Calculated properties

Compound	Space group	Case	Theory	Remark	Result	expt.
SnPbHgMgTe<sub>4</sub>	P2/m	-	BEEF-vdW	doubtful: it includes the strain energy of another functional's geometry	enthalpy of formation -0.3 eV/atom	-
GaAlCu<sub>2</sub>O<sub>4</sub>	P-6m2	-	AM05	-	atomic volume 10 Å3/atom	-
Cu<sub>3</sub>Ni<sub>3</sub>Zr<sub>2</sub>	R32	-	DFT-r2SCAN	-	average DOS within approximately ±0.2 eV of the Fermi level 0.419 states/eV per atom	-
Ti2ZrRuN4	P-6m2	at 9 GPa	DFT-r2SCAN	-	average DOS within approximately ±0.2 eV of the Fermi level 0.689 states/eV per atom	-
PbPd6Bi	P4/mmm	-	rSCAN	doubtful: it includes the strain energy of another functional's geometry	enthalpy of formation -0.3 eV/atom	-
AgS<sub>2</sub>TaO<sub>7</sub>	Cmcm	-0.8% equibiaxial strain in (100)	r2SCAN+D3(BJ)	-	direction-averaged hole mass m<sub>h</sub> (harmonic mean) 3.488 mₑ	-
Ni<sub>4</sub>PtFe<sub>2</sub>Mn	P4/mmm	-	DFT-PBEsol	-	average DOS within approximately ±0.2 eV of the Fermi level 0.984 states/eV per atom; spin polarization near the Fermi level -12.68 %; maximum spin magnetic moment on a single atom 2.893 Bohr magnetons; atomic orbital magnetic moment (most magnetic element) 0.006 Bohr magnetons; shear modulus (VRH average) 94.86 GPa; Hill Young's modulus E<sub>H</sub> 245.9 GPa	-
CO2	P42/mnm	at 4 GPa	r2SCAN+D3(BJ)	-	lowest zone-center optical phonon frequency (negative if imaginary) 146.0 cm-1	-
SnZn<sub>2</sub>GeN<sub>4</sub>	Pmn2<sub>1</sub>	+0.75% equibiaxial strain in (010)	DFT-HSE06	-	calculated bandgap energy 2.0 eV	-
VPt8	I4/mmm	-	WC	-	average DOS within approximately ±0.2 eV of the Fermi level 1.040 states/eV per atom	-
Bi<sub>2</sub>RaO<sub>6</sub>	P-31m	-	SCAN	-	enthalpy of formation -1.4 eV/atom	-
MoIrCuAl5	P3m1	-	DFT (LDA)	doubtful: it includes the strain energy of another functional's geometry	enthalpy of formation -0.3 eV/atom	-
PtPd<sub>2</sub>C<sub>2</sub>	C2	-3% equibiaxial strain in (010)	DFT-r2SCAN	-	calculated bandgap energy 0.0 eV	-
copper germanium sulfide (Cu<sub>2</sub>GeS<sub>3</sub>)	Imm2	+1.5% biaxial strain in (001), no Poisson relaxation	DFT-r2SCAN	-	average DOS within approximately ±0.2 eV of the Fermi level 0.077 states/eV per atom	-
PbSb2O6	P-31m	-0.75% uniaxial strain along [1-100]	DFT (LDA)	-	electron band mass 0.42 mₑ	-
AlInCu<sub>2</sub>S<sub>2</sub>Se<sub>2</sub>	P1	external pressure of 3 GPa	DFT-r2SCAN	-	atomic volume 21 Å3/atom	-
Ca5MnSe6	C2/m	-	DFT-PBEsol	doubtful	direction-averaged hole mass m<sub>h</sub> (harmonic mean) 1.101 mₑ	-
HfTiO4	Pm	-	DFT-HSE06	-	calculated bandgap energy 3.9 eV	HfTiO4 (orthorhombic, Pbcn): optical gap = 3.42 eV (nanostructure, nanocrystalline sputtered film, allowed indirect transition, optical transmission)
GaV<sub>3</sub>O<sub>8</sub>	Cm	FM	DFT-HSE06	-	magnetic moment 0.2 μ_B/atom	-
Cd<sub>3</sub>LiKO<sub>4</sub>	Cm	-	PBEsol+D3	-	electron band mass 0.21 mₑ	-
AuYOS	Cmme	+2% equibiaxial strain in (001)	GLLB-SC	-	calculated direct band gap 1.967 eV	-
MgVF6	C2/m	C2/m order with 100% unlike pairs	DFT-PBEsol	-	atomic volume 14 Å3/atom	-
MgAuPd<sub>2</sub>	P4<sub>2</sub>/mmc	under uniaxial strain of +0.5% in the [110] direction	DFT-PBEsol	-	average DOS within approximately ±0.4 eV of the Fermi level 0.303 states/eV per atom; strain energy per atom 0.084 meV/atom; uniaxial normal stress (compression negative) 0.655 GPa	-
CdAg<sub>2</sub>SiS<sub>3</sub>Te	Pc	-	DFT-PBEsol	-	electron band mass 0.21 mₑ	-
Al<sub>4</sub>Fe<sub>3</sub>Mn	P4/mmm	-	DFT-PBEsol	-	lattice parameter along the a axis 2.848 Å; c-axis length 11.62 Å; density 5.823 g/cm³; avg. NN distance r<sub>NN</sub> 2.463 Å	-
osmium hexafluoride (OsF<sub>6</sub>)	R-3	-	DFT (LDA)	-	average DOS within approximately ±0.2 eV of the Fermi level 0.920 states/eV per atom; spin polarization near the Fermi level 99.93 %; maximum spin magnetic moment on a single atom 1.335 Bohr magnetons	-
C<sub>4</sub>H<sub>8</sub>N<sub>2</sub>O<sub>4</sub>	C2/m	-	r2SCAN+D3(BJ)	-	lattice parameter along the a axis 8.141 Å; unit-cell parameter b 10.43 Å; c-axis length 4.098 Å; density 1.505 g/cm³; avg. NN distance r<sub>NN</sub> 1.126 Å; β angle of the conventional unit cell 110.0 °	a = 8.205, b = 10.506, c = 4.146 Å (X-ray diffraction, on the paper's own axes)
NbTi<sub>2</sub>RuN<sub>4</sub>	R3m	-	SevenNet-0 (machine-learned potential)	-	lowest zone-center optical phonon frequency (negative if imaginary) -46.61 cm-1	-
HfTiAu2	C2/m	+2.4% uniaxial strain along [100]	DFT-HSE06	-	magnetic moment 0.4 μ_B/atom	-
Pd5Bi	Cmme	+0.75% uniaxial strain along [100]	DFT-HSE06	-	atomic volume 16 Å3/atom	-
NbTaK<sub>2</sub>O<sub>6</sub>	Cm	under uniaxial strain of -1% in the [001] direction	PET-OMAD-S (machine-learned potential)	doubtful	strain energy per atom 1.220 meV/atom; uniaxial normal stress (compression negative) -3.289 GPa	-
PtCo<sub>5</sub>Mn<sub>2</sub>	P4mm	-	DFT (LDA)	doubtful: it includes the strain energy of another functional's geometry	enthalpy of formation 0.2 eV/atom	-